W2SSe3 [P3m1], ε_[1-100] = -1.5%, uniaxial | PBE+D3(BJ) | volume 19 Å³/atom
MnBaSb2 [I4/mmm], +1% (001) biaxial strain | DFT (LDA) | largest spin moment on one atom 3.596 μB; vs experiment: MnBaSb2 (I4/mmm): ordered moment 3.95 μB (for Mn, at 4 K, by neutron diffraction, on a single crystal)
Fe2OS [R3m] | DFT-PBE (remark: doubtful) | density of states within about 0.2 eV of the Fermi level 0.541 states/eV per atom
AlInO3 [P63/mmc] | HSE06@PBE | computed smallest direct gap 4.331 eV
Zn5MgSe6 [P3m1], +1.6% (10-10) biaxial strain | DFT (LDA) | volume 23 Å³/atom
AlB3As4 [C2/m] | LAK (remark: doubtful: it includes the strain energy of another functional's geometry) | formation energy 0.0 eV/atom
Cr2NaKSe4 [C2/m], magnetic moments reversed on every other (100) plane | HSEsol | computed band gap 1.7 eV
Si4GeSn3 [Cmm2], +0.8% (001) biaxial strain | GFN1-xTB (tight binding) | volume 26 Å³/atom
Ge | Tersoff (force field) (remark: without LO-TO splitting) | highest zone-center phonon frequency 330 cm-1; vs experiment: highest zone-centre phonon 300 cm⁻¹ (at room temperature, by Raman spectroscopy, on intrinsic Ge)
Ba2SrZr3O9 [Pmm2] | MACE-MPA-0 (machine-learned potential) | volume 15 Å³/atom
TaTe2, two-dimensional structure, both in-plane lattice constants changed by +1.5% | DFT (LDA) | density of states within about 0.2 eV of the Fermi level 0.954 states/eV per atom | energy relative to the unstrained cell 4.090 meV/atom | mean in-plane stress, positive in tension 1.467 N/m
Mn3Fe3Sn2 [P-6m2] | vdW-DF-C09 | net magnetic moment 1.4 μB/atom